{"compound": "PdAl2", "space_group": "Fm-3m", "method": "LDA", "density of states within about 0.2 eV of the Fermi level [states/eV per atom]": 0.378, "mean Fermi velocity [10⁵ m/s]": 10.68}
{"compound": "Cu2Sb-type manganese aluminum germanide", "space_group": "P4/nmm", "system": "at 15 GPa", "lab value": "MnAlGe (P4/nmm) at ambient pressure: ordered moment = 1.4 μB (powder, for Mn, neutron diffraction)", "method": "r2SCAN", "density of states within about 0.2 eV of the Fermi level [states/eV per atom]": 0.279, "spin polarisation near the Fermi level [%]": 31.30, "largest spin moment on one atom [μB]": 2.304}
{"compound": "Sn2Pb3Si3", "space_group": "R3m", "method": "r2SCAN", "density of states within about 0.2 eV of the Fermi level [states/eV per atom]": 0.413}
{"compound": "AlB2-type zirconium boride", "method": "rSCAN", "density of states within about 0.2 eV of the Fermi level [states/eV per atom]": 0.102}
{"compound": "BaCo2GeP", "space_group": "I4mm", "method": "WC", "density of states within about 0.2 eV of the Fermi level [states/eV per atom]": 0.565}
{"compound": "LaCaNi4In2", "space_group": "P-6m2", "method": "LDA", "density of states within about 0.2 eV of the Fermi level [states/eV per atom]": 0.621}
{"compound": "MnCo3", "space_group": "R-3m", "lab value": "Co0.75Mn0.25 (alloy, Fm-3m): ordered moment = 0.6 μB (for Co, average moment)", "method": "HSE06", "density of states within about 0.2 eV of the Fermi level [states/eV per atom]": 0.116, "spin polarisation near the Fermi level [%]": 94.88, "largest spin moment on one atom [μB]": 3.995}
{"compound": "Bi2Pt", "space_group": "Fm-3m", "method": "WC+SOC", "density of states within about 0.2 eV of the Fermi level [states/eV per atom]": 0.386}